First-principles data

Q: What does r2SCAN with HSE06 band edges give for H in an interstitial position (H$_\text{i}$) in hexagonal yttrium fluoride (P6$_{3}$/m) (in the growth that favours it most)?
A: The energy of formation for net charge +1 with the electron chemical potential at the VBM is -3.39 eV, the energy of formation for net charge 0 with the electron chemical potential at the VBM is 3.20 eV and the energy of formation for net charge -1 with the electron chemical potential at the VBM is 10.54 eV.

Task: estimate the r2SCAN with HSE06 band edges result for a Mg-for-Al substitution (MgAl) in kyanite-type Al$_{2}$GeO$_{5}$ (site 2i at 0.45 0.71 0.7) (remark: further charges may be stable).
Answer: zero-phonon line for electron capture in charge state 0 4.72 eV, lattice reorganization energy λ (e⁻ capture, initial q = 0) 1.26 eV, average vibrational quantum for electron capture by a centre of charge 0 72 meV, lower bound on the Huang–Rhys factor S for electron capture in charge state 0 17.6, classical barrier for electron capture by multiphonon emission at a center of charge 0 2.37 eV and E$_{em}$ (radiative e⁻ capture, initial charge 0) 3.46 eV

Q: What does r2SCAN with HSE06 band edges give for a F self-interstitial (F$_\text{i}$) in cotunnite-type barium fluoride (in the growth that favours it most)?
A: The energy of formation for net charge +1 with the electron chemical potential at the VBM is 0.58 eV, the energy of formation for net charge 0 with the electron chemical potential at the VBM is 1.57 eV and the energy of formation for net charge -1 with the electron chemical potential at the VBM is 3.82 eV.

Q: What does r²SCAN give for a monoclinic YAg$_{3}$P$_{2}$S$_{8}$(100) slab (C2/c) (outermost layer S, subsurface Ag, S and S)?
A: The average surface stress (f$_{xx}$ + f$_{yy}$)/2 (positive in tension) is 0.2 N/m.

Q: What does r2SCAN+U give for a monoclinic K$_{2}$Ni(SO$_{4}$)$_{2}$·6H$_{2}$O(010) slab (P2$_{1}$/c) (outermost layer O, subsurface H)?
A: The specific surface energy is 0.33 J/m^2.

Task: estimate the HSE result for the N–vacancy complex (NO–VAl) in rhombohedral perovskite lanthanum aluminate (remark: N_O–v_Al(+5) may not be converged; the host may rearrange around v_Al(+2); a lower state of v_Al(+2) may be missing).
Answer: pair binding energy (N$_\text{O}$[+3] + V$_\text{Al}$[+2] ⇌ (N$_\text{O}$–V$_\text{Al}$)[+5], isolated defects minus complex) 7.17 eV

Q: What does r²SCAN give for a hexagonal SrPtAs(10-10) slab (P6$_{3}$/mmc) (outermost layer a half layer of Sr, subsurface PtAs)?
A: The specific surface energy is 1.14 J/m^2.

Q: What does DD-RSH-CAM give for a F-for-O substitution (F$_\text{O}$) in orthorhombic vanadium pentoxide (Pmmn) (site 4e at 0.25 0.1 0.49)?
A: The spectral width of the emission at T = 300 K (e⁻ capture, initial q = +1) is 0.82 eV.

Task: estimate the r²SCAN result for a cotunnite-type calcium hydride(101) slab (Pnma) (outermost layer CaH, subsurface H).
Answer: average surface stress (f$_{xx}$ + f$_{yy}$)/2 (positive in tension) -0.2 N/m

Task: estimate the DD-RSH-CAM result for Ba on Y's site in cubic Y2O3 (Ia-3) (site 8a at 0 0 0) (remark: further charges may be stable).
Answer: spectral width of the emission at T = 300 K (e⁻ capture, initial q = 0) 0.70 eV

Q: What does r2SCAN+rVV10 give for monoclinic SrV$_{2}$O$_{2}$F$_{8}$ (C2/m)?
A: The interlayer spacing in the crystal is 6.47 angstrom and the min. interlayer contact length is 2.72 angstrom.

Task: estimate the r2SCAN with HSE06 band edges result for an O vacancy (Vac$_\text{O}$) in monoclinic aluminum vanadate (C2/m) (site 4i at 0.14 0 0.01, in the growth that favours it most) (remark: further charges may be stable).
Answer: defect formation enthalpy with the Fermi energy at midgap 0.04 eV

Q: What does HSE give for an orthorhombic ordered Mg$_{0.5}$Zn$_{0.5}$Se(110) slab (Pmn2$_{1}$) (outermost layer MgZnSe$_{2}$, subsurface MgZnSe$_{2}$, from the bulk band edges)?
A: The electron affinity is 3.57 eV.

Q: What does PBE0 give for the N–Nb complex (NO–NbZr) in baddeleyite (zirconia) (remark: N_O–Nb_Zr(+5) may not be converged)?
A: The (+5/+3) CTL above the VBM is 1.73 eV.

Measurements on the (110) surface of Si (Fd-3m) find an ionisation energy of 5.3 eV (single crystal, (110) face, clean reconstructed surface).
Q: What does HSE give for a diamond cubic silicon(110) slab (outermost layer Si, subsurface Si, from the bulk band edges)?
A: The ionization potential is 5.48 eV.

Experiment gives CaTe (Fm-3m) an electron affinity of 3.53 eV (temperature dependence of conductivity and thermionic emission).
Q: What does r2SCAN+rVV10 give for a rocksalt calcium telluride(110) slab (Fm-3m) (outermost layer CaTe, subsurface CaTe, from the bulk band edges)?
A: The electron affinity is 2.95 eV.

Task: estimate the r²SCAN result for a tetragonal LaAgTiO$_{4}$(101) slab (P4/nmm) (outermost layer O, subsurface La, from the bulk band edges).
Answer: electron affinity 3.59 eV

Task: estimate the r2SCAN with HSE06 band edges result for a S-for-P substitution (SP) in monoclinic Na$_{3}$BP$_{2}$ (P2$_{1}$/c) (site 4e at 0.0 0.72 0.36).
Answer: zero-phonon line for hole capture in charge state 0 1.45 eV, Franck–Condon relaxation energy on hole trapping by the 0 charge state 1.14 eV, mean phonon energy E$_{ph}$ for capture of a hole by the 0 charge state 48 meV, Huang–Rhys factor (lower bound) for hole capture in the 0 charge state 23.7 and classical barrier for nonradiative hole capture in charge state 0 0.02 eV

Q: What does r2SCAN+rVV10 give for monoclinic KNbOBr$_{4}$ (C2)?
A: The ΔH$_{f}$ is -1.71 eV/atom.

Task: estimate the r2SCAN with HSE06 band edges result for a Hf vacancy (VHf) in triclinic Hf$_{2}$ON$_{2}$ (P1) (site 1a at 0.3 0.04 0.75) (remark: further charges may be stable).
Answer: spectral width of the emission at T = 300 K (e⁻ capture, initial q = +2) 0.69 eV

Experiment gives Ag3PO4 (P-43n) a formation enthalpy of -1005 kJ/mol (298 K).
Task: estimate the r²SCAN result for cubic silver phosphate (P-43n).
Answer: ΔH$_{f}$ -1.22 eV/atom

Task: estimate the r2SCAN with HSE06 band edges result for a F-for-O substitution (FO) in monoclinic Hf$_{3}$SnO$_{8}$ (P2) (site 2e at 0.28 0.21 0.82).
Answer: (+1/-1) CTL above the VBM 4.34 eV and (+1/-1) CTL below the CBM 1.17 eV

Q: What does r²SCAN give for the (001) surface of perovskite SrHfS3 (Pnma) (ending in 2 S over S, from the bulk band edges)?
A: The electron affinity is 4.34 eV.

Task: estimate the PBE0 result for the As–C complex (AsSi–CO) in α-quartz silica (P3$_{2}$21) (remark: As_Si–C_O can rearrange into a lower defect; the host may rearrange around As_Si–C_O(+2)).
Answer: pair binding energy (As$_\text{Si}$[+1] + C$_\text{O}$[+1] ⇌ (As$_\text{Si}$–C$_\text{O}$)[+2], isolated defects minus complex) 1.19 eV